{"compound": "LaTi₇Ta₈C₁₆", "space_group": "P1̄", "method": "r2SCAN", "net magnetization [μB/atom]": 0.00}
{"compound": "Cu₂CdGeSeS₃", "space_group": "Cm", "method": "HSE06", "computed bandgap energy [eV]": 1.46}
{"compound": "K2C2", "space_group": "I41/acd", "system": "(213) surface", "method": "r2SCAN", "remark": "perhaps lowered by a distortion", "specific surface energy [J m⁻²]": 0.32}
{"compound": "Rb₃Nb(O₂)₄", "space_group": "I4̄2m", "method": "HSE06", "computed bandgap energy [eV]": 4.67}
{"compound": "PbNd₄Te₃(100) slab", "space_group": "I4/mmm", "method": "r2SCAN", "ΔE_ads of undissociated NH₃ at the r²SCAN level [eV]": -0.91}
{"compound": "Ba4CeMn3O12", "space_group": "R-3m", "method": "r2SCAN", "density [g cm⁻³]": 6.22, "E_compound − E_competing phases [meV/atom]": -9, "cohesive energy [eV/atom]": 5.64}
{"compound": "Ba₂MnI₆", "space_group": "P2₁/c", "method": "r2SCAN+U+rVV10", "G-modulus [GPa]": 9, "elastic modulus [GPa]": 24}
{"compound": "Cs2GaF5", "space_group": "Pnma", "method": "HSE06", "computed bandgap energy [eV]": 8.19}
{"compound": "Sr₄LaO(BO₃)₃(010) slab", "space_group": "Cm", "system": "on: cation", "method": "r2SCAN", "remark": "with the NH3 split", "NH₃ adsorption energy at a metal or metalloid cation site [eV]": -2.35}
{"compound": "ZnBiSb", "space_group": "C2/m", "method": "r2SCAN", "density [g cm⁻³]": 7.08, "E_compound − E_competing phases [meV/atom]": 203, "cohesive energy [eV/atom]": 1.95, "total density of states (TDOS) at E_F [per eV per atom]": 0.11}
{"compound": "Sc5Tl4", "space_group": "P63/mcm", "method": "r2SCAN+rVV10", "average volume per atom [Å3/atom]": 23.0}
{"compound": "Cu2CdSnTe4", "space_group": "I-42m", "method": "r2SCAN+rVV10", "heat of formation [eV/atom]": -0.24}
{"compound": "Pb₁₆RhTi₁₅O₄₈", "space_group": "I4mm", "method": "r2SCAN", "G-modulus [GPa]": 46, "elastic modulus [GPa]": 115}
{"compound": "VOCl", "space_group": "Pmmn", "method": "r2SCAN+rVV10", "average volume per atom [Å3/atom]": 16.2, "measured": "volume 16.44 Å³/atom (diffraction)"}
{"compound": "Ir₃Al₅", "space_group": "C2/c", "method": "r2SCAN", "density [g cm⁻³]": 10.13, "E_compound − E_competing phases [meV/atom]": 126, "cohesive energy [eV/atom]": 5.71, "total density of states (TDOS) at E_F [per eV per atom]": 0.18}
{"compound": "Hf2Zr2O", "space_group": "P4/mmm", "method": "r2SCAN", "G-modulus [GPa]": 78, "elastic modulus [GPa]": 196}